ZnO (P42/mnm) was studied in PBE, where its average electron effective mass equals 0.16 m_e. As measured, ZnO (P63mc) has an electron mass of 0.24 mₑ. anatase-type SnO2 (-4.5% isotropic strain within the (100) plane) was studied in PBE, where its average electron effective mass equals 0.26 m_e. In the lab, unstrained SnO2 (P42/mnm) shows an electron mass of 0.3 m_e (density-of-states). PbZnO2 (P4mm) was studied in r²SCAN, where its average electron effective mass equals 0.71 m_e. Within GLLB-SC, BaPbSn2O6 (P4/mmm) (+1% uniaxial strain parallel to [001]) is found to have an average electron effective mass of 0.28 m_e. Ba2PbSnO6 (Fm-3m) was studied in mBJ, where its average electron effective mass equals 0.16 m_e. Sc3InN4 (R-3m) (+3.6% [1-100] uniaxial strain, lateral dimensions fixed) was studied in PBE (remark: doubtful), where its average electron effective mass equals 0.44 m_e. AgHZnP2O7 (P-1) was studied in PBE, where its average electron effective mass equals 0.48 m_e. VTaO4 (P2_1) was studied in PBE, where its average electron effective mass equals 2.13 m_e.